Computed values

HSE06+D3 gives Cd₃SiS₂F₆ (space group No. 164) (cell parameters taken from Hg₃SiS₂F₆) a theoretical band gap of 4.34 eV.
hybrid DFT (HSE06) gives TiCu₂Rb₂S₄ (space group No. 132) (+1% biaxial strain parallel to (001), zero out-of-plane strain) a theoretical band gap of 2.72 eV. When unstrained TiCu2Rb2S4 (P42/mcm) is measured, the band gap is 2.19 eV (optical absorption).
hybrid DFT (HSE06) gives Ag₂GeSSe₂ (space group No. 36) (ε_biax = -2.4% in the (001) plane) a theoretical band gap of 1.04 eV.
hybrid DFT (HSE06) gives Mn₂N (space group No. 162) (moments aligned ↑↑↓) a theoretical band gap of 0.00 eV.